TiGe [P63/mmc] by DFT (PBEsol) -> volume per atom 20.9 Å3/atom
Y4N2STeSe [P-1], P-1 configuration, 60% heteroatomic pairs by DFT (PBEsol) -> volume per atom 22.4 Å3/atom
Sn4Ag2Pt [C2/m] by rev-vdW-DF2 -> volume per atom 23.7 Å3/atom
AgSe2O5 [C2/c] by r²SCAN+D3(BJ) -> volume per atom 15.0 Å3/atom
PbLiTeF [P4/nmm] by DFT (PBEsol) -> volume per atom 21.4 Å3/atom
ZnHg2MgTe4 [P-4m2], -1% strain applied along the [001] axis by DFT (PBEsol) -> volume per atom 32.4 Å3/atom
Ti4NiAg [P4/mmm], +1% biaxial strain in the (110) plane by r2SCAN meta-GGA -> volume per atom 15.9 Å3/atom
WMoNb2S6Se2 [P1], -3% biaxial strain parallel to (001) by r²SCAN+D3(BJ) -> volume per atom 18.2 Å3/atom
Mo3Nb5 [P4/mmm], -2.4% strain applied along the [001] axis by PET-MAD-S 1.6 (machine-learned potential) -> volume per atom 17.1 Å3/atom
Al6CoLa [P4/mmm] by HSE06 hybrid DFT -> volume per atom 18.4 Å3/atom
Mo3ZrSe2Te6 [P3m1] by BEEF-vdW -> volume per atom 26.8 Å3/atom
C10H6S2 [P-1], at 1.5 GPa by r²SCAN+D3(BJ) -> volume per atom 10.1 Å3/atom; vs experiment: C10H6S2 (P-1) at ambient pressure: volume = 11.80 Å³/atom (298 K, diffraction)
Nb7Ta2 [C2/m], under an applied pressure of 4 GPa by DFT (PBEsol) -> volume per atom 17.2 Å3/atom
GaYI [P-3m1] by rev-vdW-DF2 -> volume per atom 28.5 Å3/atom
HgSb2SeSCl2 [Cm], -2% biaxial strain parallel to (100) by PET-OMat-S (machine-learned potential) (remark: doubtful: it relaxed to a cell whose proportions differ from the given one's by over 8%) -> volume per atom 30.9 Å3/atom
Na2CO3 [P63/mmc], -1% biaxial strain parallel to (0001) by r2SCAN meta-GGA -> volume per atom 11.9 Å3/atom; vs experiment: unstrained Na2CO3 (C2/m): volume = 11.39 Å³/atom (110 K, diffraction)
Bi2GeN2O2 [P-3m1] by SCAN -> volume per atom 17.3 Å3/atom
AlI2Br [C2/m] by HSE06+D3 -> volume per atom 44.8 Å3/atom
Zr2Hf2Se7Te [Cm], under an applied pressure of 1.5 GPa by HSE06+D3(BJ) -> volume per atom 23.5 Å3/atom
Zr5Ge3 [P63/mcm], under an applied pressure of 6 GPa by DFT (PBEsol) -> volume per atom 18.5 Å3/atom
GaNiRhLi [F-43m] by r2SCAN meta-GGA -> volume per atom 12.1 Å3/atom
Ti3Te4 [C2/m], under an applied pressure of 4.5 GPa by DFT (PBEsol) -> volume per atom 21.7 Å3/atom
Cd5HgS4Te2 [P3m1] by DFT (PBEsol) -> volume per atom 27.8 Å3/atom
Pb2Ta [Fddd] by r2SCAN meta-GGA -> volume per atom 24.2 Å3/atom